First-principles data

V₂CuSrO₇ (space group Pnma) by r2SCAN+U → formation energy from the elements -2.36 eV/atom
InIrMgLi (space group F4̄3m) by r2SCAN → theoretical energy gap 0.00 eV
BaGe₄O₉ (space group P321) by Boltzmann equation in r2SCAN → off-diagonal share of the lattice thermal conductivity at 300 K from r2SCAN Boltzmann transport 15.35 %, mean relative spectral width of the phonon modes at 300 K from Boltzmann transport theory at the r²SCAN level 1.36 %
Y₃Te₄ (space group Pbam) by r2SCAN → bulk modulus B 39 GPa
AgCl2 (space group C2/m) by r2SCAN+rVV10 → maximum on-site magnetic moment 0.35 Bohr magnetons, spontaneous magnetization 0.00 T, magnetic energy difference ΔE = E_other − EFM (lowest-energy other order) -26 meV per magnetic atom
Tl₂Se (space group P3̄m1) by HSEsol → density ρ 8.62 g/cm3, energy above the lowest-energy combination of other phases 9 meV per atom; vs expt.: Tl2Se (phase not stated): density 9.05 g/cm³ (298 K)
ZrY₄N₅ (space group I4/mmm) by r2SCAN → formation energy from the elements -1.95 eV/atom
AgAlO2 (space group P63/mmc) by r2SCAN0 → V/N 10.8 Å3/atom; vs expt.: volume 11.09 Å³/atom (diffraction)
PbSnTe2 (space group R-3m) by r2SCAN+rVV10 → formation energy from the elements -0.38 eV/atom
Sc₂Dy₃S₇ (space group C2/m) by r2SCAN → elastic shear modulus 47 GPa, E-modulus 119 GPa
Pd3Te4 (space group R-3m) by optB86b-vdW → V/N 23.4 Å3/atom
Nb2Pd8Pt (space group C2/m) by r2SCAN → total magnetic moment per atom 0.00 μB/atom